Computed values

Formula & Space group & System & Theory & Remark & Result & experimental value \\
\hline
tungsten diselenide & - & freestanding sheet, two layers, turned 180°, Se over W & r2SCAN & - & electron affinity 3.70 eV & - \\
ZrNbCN & #99 & 4 + 4 superlattice & r2SCAN & - & density of states within about 0.4 eV of the Fermi level 0.340 states/eV per atom & - \\
MoWSe2Te2 & P-6m2 & 1 + 1 superlattice & optB88-vdW & - & hole mass (harmonic mean over directions) 0.653 m_e & - \\
rock-salt CrN & Fm-3m & - & PBE & not the ground state & calculated band gap 0.00 eV & - \\
tetragonal rutile vanadium dioxide & - & - & PBEsol & - & formation energy -2.47 eV per atom & formation enthalpy -713 kJ/mol, or -2.46 eV/atom (tetragonal) \\
InTe & - & sheet, two layers, turned 180°, Te over In & PBE+D3 & - & electron affinity 4.09 eV & - \\
TaS2 & - & sheet & PBE+D3(BJ) & - & formation energy -1.04 eV per atom & - \\
MoSTe & #160 & - & LDA & - & volume 20.0 Å³ per atom & - \\
WSTe & - & freestanding sheet, two layers, parallel, S over Te & HSE06 & - & calculated band gap 0.57 eV & - \\
Pt4GeSi3 & Pm & - & LDA & - & density of states within about 0.4 eV of the Fermi level 0.250 states/eV per atom & - \\
InGa3As2Sb2 & Pm & - & PBEsol & - & lattice constant a 6.946 Å; lattice constant b 4.232 Å; lattice constant c 7.325 Å; density 5.532 g/cm³; mean distance to the nearest neighbour 2.527 Å; β of the conventional cell 90.14 ° & - \\
HfScN2 & #129 & 2 + 2 superlattice & LDA & - & density 9.496 g/cm³; mean distance to the nearest neighbour 2.184 Å; lattice constant a 3.144 Å; lattice constant c 8.900 Å; mean distance from Sc to its 6 nearest neighbours 2.227 Å; mean distance from Hf to its 6 nearest neighbours 2.221 Å & - \\
Pb2Sn2TeSSe2 & P4/mmm & 1 + 1 superlattice & PET-OMat-S (machine-learned potential) & - & formation energy -0.43 eV per atom & - \\
Zr2NiPtGe2 & P-4m2 & 3 + 3 superlattice & PBEsol & - & volume 17.9 Å³ per atom & - \\
CdBr2 & - & sheet, two layers, parallel, Br over Br & HSE06 & - & electron affinity 3.72 eV & - \\
CoPd & P-6m2 & 3 + 3 superlattice & PBEsol & - & volume 12.7 Å³ per atom & - \\
CsSnClI2 & #123 & - & r2SCAN & - & formation energy -1.32 eV per atom & - \\
Mo2AsPO & P2/m & 1 + 1 superlattice & PBEsol & - & mean distance from As to its 4 nearest neighbours 2.535 Å; mean distance from P to its 4 nearest neighbours 2.414 Å & - \\
Mo2W2S4Se3Te & #6 & 1 + 1 superlattice & rev-vdW-DF2 & - & hole mass (harmonic mean over directions) 0.930 m_e & - \\
Hf3Zr3AlSn & R-3 & 2 + 2 superlattice & PET-OMat-S (machine-learned potential) & - & volume 21.5 Å³ per atom & - \\
CuAu-ordered copper indium sulfide & #115 & - & LDA & - & volume 20.3 Å³ per atom & CuInS2 (I-42d): volume 21.04 Å³/atom (diffraction) \\
InGa3As2SbP & #6 & 2 + 2 superlattice & PBEsol & - & mean distance from Sb to its 4 nearest neighbours 2.631 Å; mean distance from P to its 4 nearest neighbours 2.471 Å & - \\
Mg3Sb2P4 & #215 & - & vdW-DF-cx & - & volume 26.1 Å³ per atom & - \\
LaYGe4 & #191 & 1 + 1 superlattice & PET-OMat-S (machine-learned potential) & - & volume 23.0 Å³ per atom & - \\
Ta2Ti2Si3Ge & #25 & 2 + 2 superlattice & PBEsol & - & density 8.411 g/cm³; mean distance to the nearest neighbour 2.555 Å; lattice constant a 4.546 Å; lattice constant b 7.472 Å; lattice constant c 7.144 Å; mean distance from Ti to its 12 nearest neighbours 2.797 Å & - \\
Ba2F2IBr & #11 & 2 + 2 superlattice & PBE & - & volume 28.2 Å³ per atom & - \\
gallium selenide & - & freestanding sheet & LAK & - & calculated smallest direct gap 3.027 eV & - \\
AsSbSe2Te & - & sheet, two layers, turned 180°, Se over As & HSE03 & doubtful & ionization energy 5.45 eV & - \\
Ta6SnSb & #210 & 2 + 2 superlattice & PET-OMAD-S (machine-learned potential) & - & bulk modulus 184 GPa & - \\
TiSeS & #156 & 3 + 3 superlattice & PBE+D3(BJ) & doubtful & density of states within about 0.4 eV of the Fermi level 0.289 states/eV per atom & - \\
molybdenum diselenide & - & freestanding sheet, two layers, turned 180°, Se over Mo & LDA & - & ionization energy 5.31 eV & - \\
LiCuSb & #186 & - & PBEsol+D3(BJ) & doubtful: it includes the strain energy of another functional's geometry & formation energy -0.29 eV per atom & - \\